Calculated properties

At the PBEsol level, Ba2O8SrV2 (No. 166) shows a mean electron mass of 1.83 m_e.
At the r2SCAN level, Au2Br3Cs6I (No. 5) shows a lowest optical phonon at the zone centre (negative if imaginary) of 28.51 cm⁻¹, a mean electronic relative permittivity of 2.813 and a long-wavelength refractive index (mean over directions) of 1.677.
At the mBEEF level, Al3Cu3NbTa (No. 99) shows a density of states within about 0.2 eV of the Fermi level of 0.505 states/eV per atom.
At the r2SCAN level, Hf3TaCN3 (P3m1) shows an energy of formation of -1.5 eV/atom.
At the HSE06 level, AlAsGaN (No. 17) (-2% equibiaxial strain in (010)) shows a calculated band gap of 0.0 eV.
According to HSE06, Cl2INa (No. 194) has a calculated band gap of 2.6 eV.
At the HSE06 level, PoAlGaTe4 (I-4) shows a calculated band gap of 2.0 eV.
At the r2SCAN level, TiTaRuAl (Pmmm) shows an energy of formation of -0.4 eV/atom.
According to HSE06, Ga4HfW (No. 216) has a density of states within about 0.2 eV of the Fermi level of 0.646 states/eV per atom.
At the r2SCAN+D3(BJ) level, C2Br4S2 (P21/c) shows a volume of 25 Å³/atom.
At the mBEEF level, As2BGa (No. 160) (+1% equibiaxial strain in (10-10)) shows an energy relative to the unstrained cell of 4.048 meV/atom and a mean in-plane stress, positive in tension of 2.281 GPa.
According to PET-OMat-S (machine-learned potential), CdHg2STe3Zn (No. 38) has an energy of formation of -0.3 eV/atom.
According to PBEsol, AlInLi2S2Se2 (No. 1) has a bulk modulus of 39 GPa.
According to r2SCAN, Cd2Cl2F4LiTl (No. 107) (external pressure of 1 GPa) has a volume of 20 Å³/atom.
At the HSE06 level, Ta2Ti5 (I4/mmm) (remark: without LO-TO splitting) shows a top optical phonon of 238 cm-1.
According to r2SCAN, Ir2NiPt (No. 119) (-0.75% equibiaxial strain in (001)) has a calculated band gap of 0.0 eV.
According to PET-MAD-S 1.6 (machine-learned potential), C6Ti3WZr2 (No. 123) has an energy of formation of -0.8 eV/atom.
According to HSE06, CsO4Br (F-43m) has a calculated band gap of 5.7 eV.
According to r2SCAN+D3(BJ), CdSnGeZnO4 (Pm) (+4.5% shear strain between [010] and [001]) has a lowest optical phonon at the zone centre (negative if imaginary) of 58.97 cm⁻¹.
At the HSE06 level, Cd4SSeTe2 (No. 121) (remark: doubtful: it includes the strain energy of another functional's geometry) shows an energy of formation of -0.6 eV/atom.
According to HSE06, Pd7Sb (No. 225) has a calculated band gap of 0.0 eV.
According to r2SCAN, tetragonal O3PbTi (No. 99) (+1% equibiaxial strain in (110)) has a lattice constant a of 3.853 Å, a lattice constant c of 4.531 Å, a density of 7.483 g/cm³, a mean distance to the nearest neighbour of 1.983 Å, a shortest distance from Pb to its first shell of neighbours of 2.475 Å and a longest distance from Pb to its first shell of neighbours of 2.849 Å. When unstrained O3PbTi (P4mm) is measured, the density is 7.78 g/cm³ (ceramic). When unstrained O3PbTi (tetragonal, P4mm) is measured, a = 3.905, c = 4.152 Å (298 K).
At the BEEF-vdW level, GaIn4La6Zn (No. 139) shows an energy of formation of -0.5 eV/atom.
According to r2SCAN, FeNi10Pt (No. 12) (under uniaxial strain of -2.4% in the [010] direction) has a volume of 11 Å³/atom.
At the r2SCAN level, body-centered cubic Mo (under uniaxial strain of -3% in the [001] direction) shows a density of states within about 0.2 eV of the Fermi level of 0.585 states/eV per atom, a mean Fermi velocity of 8.332 10⁵ m/s, a Drude plasma energy (mean over directions) of 8.785 eV, a Drude plasma energy (in the basal plane) of 8.722 eV, a Drude plasma energy (along c) of 8.909 eV and a resistivity times mean free path, ρλ (mean over directions) of 6.115 10⁻¹⁶ Ω m². In the lab, Mo (Im-3m) shows a product of resistivity and mean free path of 7.7 10⁻¹⁶ Ω m² (film, 295 K, by Fuchs' model, Fuchs-Sondheimer fit of resistivity against thickness). In the lab, unstrained Mo (Im-3m) shows a plasma energy of 7.5 eV, a plasma energy of 5.78 eV (from infrared Drude fit, optical) and a plasma energy of 7.46 eV (Drude fit by eye to infrared optical constants).
At the HSEsol level, Al2Zr (No. 191) (under uniaxial strain of -1.5% in the [1-100] direction) shows a density of states within about 0.2 eV of the Fermi level of 0.288 states/eV per atom, a mean Fermi velocity of 8.234 10⁵ m/s, an energy relative to the unstrained cell of 2.346 meV/atom and a uniaxial stress, positive in tension of -2.889 GPa.
According to MACE-MPA-0 (machine-learned potential), Au3Bi2KRb2 (No. 166) (external pressure of 1 GPa) has a volume of 33 Å³/atom.
According to rVV10, H2ILa (No. 164) ([11-20], [0001] shear strain component = +1.8%) has an energy relative to the unstrained cell of 0.210 meV/atom and a shear stress of 0.171 GPa.
At the SevenNet-l3i5 (machine-learned potential) level, Ba2Sn3O8 (C2/m) shows an energy of formation of -2.1 eV/atom.
At the r2SCAN level, BiLaLi2Se4 (No. 10) shows a mean distance from Se to its 6 nearest neighbours of 2.934 Å.
At the AM05 level, Ag2F6Ti (No. 162) shows a hole mass (harmonic mean over directions) of 4.697 m_e.
At the HSE06 level, Ag2BeS4Ti (No. 121) shows a density of 4.095 g/cm³, a mean distance to the nearest neighbour of 2.260 Å, a lattice constant a of 5.259 Å, a lattice constant c of 11.75 Å and a mean distance from the Ti site to its 4 nearest neighbours of 2.281 Å.